HSE06+D3 run on ZnAlPSe (space group R3m) finished: V/N = 20.9 A^3/atom
r2SCAN run on BaSc17B36 (space group R-3m), NSP calculation finished: V/N = 10.4 A^3/atom
r2SCAN+rVV10 run on YZr2N3 (space group I4/mmm) finished: V/N = 12.7 A^3/atom
r2SCAN run on hexagonal lanthanum oxysulfide (space group P-3m1) finished: V/N = 19.8 A^3/atom [measured: volume 19.70 Å³/atom (diffraction)]
r2SCAN run on LaBiO3 (space group R3c) finished: V/N = 17.1 A^3/atom
r2SCAN run on Zr8C3N2 (space group C2/m) finished: V/N = 15.7 A^3/atom
r2SCAN+rVV10 run on La5Pb4 (space group Pnma) finished: V/N = 34.1 A^3/atom
r2SCAN run on ScGa2 (space group Imma) finished: V/N = 17.7 A^3/atom [measured: volume 18.06 Å³/atom (diffraction)]